Compound  Symmetry  System  experiment  Functional  Remark  Volume [Å^3/atom]
MnCo6Pt  P4/mmm  +1.5% biaxial strain in the (100) plane  -  PBEsol  -  11.2
NaLi2VF6  P21/c  -  -  PBE+U  -  11.7
ordered In0.75Al0.25As  Amm2  -  -  LDA  -  26.1
ordered CdS0.5Se0.25Te0.25  C2/m  -  -  LDA  -  21.3
Cs2TaPAs  Immm  -  -  SevenNet-l3i5 (machine-learned potential)  doubtful: it relaxed to a cell whose proportions differ from the given one's by over 8%  41.2
CdAg  Pm-3m  -  volume = 18.46 Å³/atom (diffraction)  PBEsol  -  18.1
hexagonal close-packed platinum  -  -  Pt (Fm-3m): volume = 15.09 Å³/atom (diffraction)  PBE  -  15.7
Ge2BiSbTe5  Cm  -  -  PBEsol  -  30.5
ordered Al0.5Ga0.5P  P3m1  -  -  PBE  -  21.1
InPbSi  P63/mmc  external pressure of 1 GPa  -  SCAN  -  23.8
samarium monosulphide  Fm-3m  -2% [110] uniaxial strain  unstrained SmS (Fm-3m): volume = 23.15 Å³/atom (diffraction)  PET-OMat-S (machine-learned potential)  -  22.7
Ga2PAs  P3m1  -  -  LDA  -  20.8
CuGaS2  R-3m  +3% biaxial strain in the (0001) plane  unstrained CuGaS2 (I-42d): volume = 18.75 Å³/atom (diffraction)  PBEsol  -  15.7
SnSi2  I-4m2  (001) biaxial strain, ε = -1.5%  -  PET-OMAD-S (machine-learned potential)  -  24.0
cubic RbPbI3  Pm-3m  -  -  PET-MAD-S 1.6 (machine-learned potential)  -  50.5
spinel MgRh2O4  -  -  volume = 11.08 Å³/atom (diffraction)  PBEsol  -  11.1
Ni2Ag3Cu2Ga  Pmmm  -3% biaxial strain in the (001) plane  -  PBE  -  13.9
ordered Si3.5Ge0.5C3  Imm2  +0.8% [001] uniaxial strain  -  PBE  -  11.6
γ-germanium(IV) nitride  -  -  -  MACE-MPA-0+D3(BJ) (machine-learned potential)  -  10.1
Mo4CoPtNi2  P4/mmm  -  -  MACE-MPA-0 (machine-learned potential)  -  13.6
Hf2Ti3CN4  R3m  (0001) biaxial strain, ε = -3%  -  MACE-MPA-0 (machine-learned potential)  -  10.2
aluminium niobate  Cmmm  +2% [001] uniaxial strain  -  LDA  -  10.2
GeSi11  Pmm2  +3% [010] uniaxial strain  -  LDA  -  20.3
ordered SnGe0.5Si1.5N4  Pm  +1.2% [001] uniaxial strain  -  SevenNet-0 (machine-learned potential)  -  12.8